Compound; Symmetry; System; Functional; Remark; Result; experiment
MgZnSe2; P3m1; -; SCAN; -; mean electron mass 0.16 electron masses; -
CrB-type NbB; -; [010] axis strained uniaxially by +0.5%; DFT (PBEsol); -; "longest distance from B to its first shell of neighbours 1.875 Å; mean transverse strain -0.095 %"; -
GaB2P3; P3m1; -; DFT (PBEsol); -; bulk modulus 123 GPa; -
wurtzite CdS; -; P = 3 GPa; DFT (PBEsol); without LO-TO splitting; top optical phonon 316 cm⁻¹; CdS (F-43m): highest zone-centre phonon 246 cm⁻¹ (film, 4.1 nm, 100 K, in situ resonant Raman)
CdZnSe2; P-4m2; at 2 GPa; PET-OMat-S (machine-learned potential); -; volume 25.7 Å³ per atom; -
NaNO2; Imm2; biaxially strained by +1% in the (010) plane; DFT (r2SCAN); -; "energy relative to the unstrained cell 0.145 meV/atom; mean in-plane stress, positive in tension 0.547 GPa"; -
epsilon-ZrH2; -; -; DFT (r2SCAN); -; "lattice constant a 3.522 Å; lattice constant c 4.430 Å; density 5.636 g/cm³; mean distance to the nearest neighbour 2.080 Å"; a = 3.519 Å (tetragonal, 298 K, body-centred tetragonal cell), density 5.6 g/cm³ (298 K)
wurtzite ZnO; P6_3mc; P = 8 GPa; DFT (PBEsol); -; "elastic constant C33 241.1 GPa; elastic constant C44 29.15 GPa; Poisson's ratio (Hill average) 0.416; longitudinal speed of sound in a polycrystal 6.114 km/s; transverse speed of sound in a polycrystal 2.316 km/s; elastic Debye temperature 349.4 K"; "ZnO (P63mc) at ambient pressure: C33 211 GPa, longitudinal speed of sound 6.4 km/s (300 K), transverse speed of sound 2945 m/s (single crystal, thickness shear mode), Debye temperature 416 K; ZnO (hexagonal, P63mc) at ambient pressure: Poisson's ratio 0.358 (polycrystal, 293 K); ZnO (zincite, P63mc) at ambient pressure: C44 44.1 GPa (single crystal, 298 K)"
CoSn; Pm-3m; -; DFT (PBEsol); -; "density of states within about 0.2 eV of the Fermi level 0.954 states/eV per atom; spin polarisation near the Fermi level -59.08 %; largest spin moment on one atom 0.646 μB; Drude plasma energy (mean over directions) 4.900 eV; resistivity times mean free path, ρλ (mean over directions) 9.644 10⁻¹⁶ Ω m²"; -
w-BN; P6_3mc; -; DFT (PBEsol); -; energy of formation -1.37 eV per atom; formation enthalpy -263.2 kJ/mol (powder, 298.15 K, fluorine bomb calorimetry)
hexagonal close-packed Mg; -; -; DFT (PBEsol); -; "resistivity from phonons at 300 K (in the basal plane) 3.999 μΩ cm; resistivity from phonons at 300 K (along c) 3.508 μΩ cm; electron-phonon coupling constant λ 0.242; electrons' mean free path at 300 K 26.28 nm"; resistivity 4.55 μΩ cm (single crystal, in the basal plane, 298 K), resistivity 3.8 μΩ cm (single crystal, along c, 293 K), electron–phonon coupling constant 0.35 (empirical, from tunnelling, Tc and specific heat)
RuAl; P6_3/mmc; -; DFT (PBE); -; "density of states within about 0.2 eV of the Fermi level 0.700 states/eV per atom; mean Fermi velocity 4.441 10⁵ m/s"; -
sulvanite Cu3NbSe4; P-43m; -; hybrid DFT (HSE06); -; theoretical band gap 2.26 eV; band gap 2.14 eV (powder, optical absorption)
hcp Sc; P63/mmc; at 1.5 GPa; DFT (PBEsol); -; "resistivity from phonons at 300 K (in the basal plane) 61.46 μΩ cm; resistivity from phonons at 300 K (along c) 24.12 μΩ cm; electron-phonon coupling constant λ 0.517; electrons' mean free path at 300 K 2.279 nm"; Sc (P63/mmc) at ambient pressure: resistivity 70.9 μΩ cm (in the basal plane, 295 K, handbook value), resistivity 26.9 μΩ cm (along c, 295 K, handbook value)
rock-salt ScN; Fm-3m; -; DFT (LDA); -; volume 10.9 Å³ per atom; volume 10.94 Å³/atom (diffraction)
sphalerite (ZnS); -; +6.75% shear, axes [001] and [110]; PBEsol on HSE06 bands+SOC; -; "electron mobility at 300 K (mean over directions) 445.3 cm²/(V s); hole mobility at 300 K (mean over directions) 76.33 cm²/(V s)"; "unstrained ZnS (cubic, F-43m): hole mobility 0.001 m²/(V s) (298 K); unstrained ZnS (zincblende, F-43m): electron mobility 165 cm²/(V s) (300 K, intrinsic)"
TiPtSi; Pnma; -; PET-OMAD-S (machine-learned potential); without LO-TO splitting; top optical phonon 436 cm⁻¹; -
rock-salt SrSe; Fm-3m; at 2 GPa; PBEsol on HSE06 bands+SOC; -; "electron mobility at 300 K (mean over directions) 62.03 cm²/(V s); hole mobility at 300 K (mean over directions) 34.04 cm²/(V s)"; -
InAlO3; R3m; -2.4% biaxial strain in the (0001) plane; DFT (r2SCAN); -; mean electron mass 0.30 electron masses; -
InBP2; P-4m2; -; BLYP; doubtful: the cell and its end members may not have kept one structure; energy of mixing from InP and BP in the F-43m structure 392.2 meV/atom; -
GeC; R-3m; [1-100] axis strained uniaxially by +1%; GFN1-xTB (tight binding); -; "hole mass (harmonic mean over directions) 0.248 m_e; energy relative to the unstrained cell 1.008 meV/atom; uniaxial stress, positive in tension 2.482 GPa"; -
MgBeSe2; P3m1; -; PET-MAD-S 1.6 (machine-learned potential); -; energy of formation -1.10 eV per atom; -
α-Hf; -; -; optB86b-vdW; -; volume 21.9 Å³ per atom; volume 22.35 Å³/atom (diffraction)
YAlN2; P3m1; -; MACE-MPA-0 (machine-learned potential); -; volume 14.4 Å³ per atom; -
NbRu2; I4/mmm; -; PW91; -; "density of states within about 0.2 eV of the Fermi level 0.827 states/eV per atom; mean Fermi velocity 4.298 10⁵ m/s"; -
NaCaAs; P4/nmm; -; PET-OMAD-S+D3(BJ) (machine-learned potential); doubtful: the cell is unstable against strain in DFT; "elastic constant C11 41.49 GPa; elastic constant C12 5.84 GPa; elastic constant C13 23.15 GPa; elastic constant C33 49.06 GPa; elastic constant C44 -1.17 GPa"; -
IrCuAl3; P3m1; -; PET-OMat-S (machine-learned potential); without LO-TO splitting; top optical phonon 366 cm⁻¹; -
Sr2ZnN2; I4/mmm; biaxially strained by +2.25% in the (001) plane; DFT (PBEsol); -; mean electron mass 0.32 electron masses; -
Mo3Cu; Pm-3m; -; DFT (PBEsol); -; "electron-phonon coupling constant λ 0.470; electrons' mean free path at 300 K 7.423 nm"; -
CsCl-type MgLa; -; -; DFT (PBE); -; "density of states within about 0.2 eV of the Fermi level 1.062 states/eV per atom; mean Fermi velocity 3.370 10⁵ m/s; Drude plasma energy (mean over directions) 3.563 eV; resistivity times mean free path, ρλ (mean over directions) 15.41 10⁻¹⁶ Ω m²"; -
InBPSb; P3m1; -; DFT (LDA); -; volume 21.0 Å³ per atom; -
CuNiAl3; P3m1; -; PET-OMat-S (machine-learned potential); -; bulk modulus 120 GPa; -